DFT results

Sc$_{3}$InC$_{2}$ (space group No. 194) | r2SCAN | net spin moment 0.00 μB/atom
Ag4Zn (space group R-3m) | r2SCAN | average Bader volume per Ag atom 17.3 Å^3 | average Bader volume per Zn atom 14.2 Å^3
Ba5Ti4TaO15 (space group Cmmm) | r2SCAN+U | free-carrier plasma frequency 1.40 eV | Fermi velocity v$_{F}$ (rms) 3.38 ×10⁵ m/s | ρ$_{0}$ × λ 87.1 ×10⁻¹⁶ Ω m² | lowest free-carrier plasma energy 0.43 eV | max. plasma freq. 1.77 eV | ρ$_{0λ}$ along the best axis 52.7 ×10⁻¹⁶ Ω m²
TaRh6Ga5 (space group Cmmm) | r2SCAN | Fermi-level density of states 0.31 per eV per atom
La$_{6}$Si$_{2}$AsTe$_{3}$ (space group No. 12) | r2SCAN+rVV10 | elastic stiffness C46 -9.0 GPa
LiAcPuO$_{5}$ (space group No. 15) | r2SCAN | net spin moment 0.00 μB/atom
lanthanum cobalt manganite (space group No. 14) | r2SCAN+U shifted to the HSE06 gap | n$_{∞}$ 2.42 | optical dielectric constant 5.86 | refractive index at 589 nm 2.62 | Δn(λ → ∞) 0.024 | birefringence at 589 nm 0.027 | direct absorption edge (α = 1 μm⁻¹) 3.04 eV [measured: electronic permittivity 4.9 (monoclinic ordered double perovskite, ceramic, 300 K, infrared reflectivity fit)]
Na$_{2}$RhH$_{2}$F$_{8}$ (space group No. 12) | r2SCAN | hole band mass in a direction inclined at 7° to [001] 8.4 mₑ | hole mass along the b-axis 22 mₑ | hole mass 7° off the bc-plane normal 31 mₑ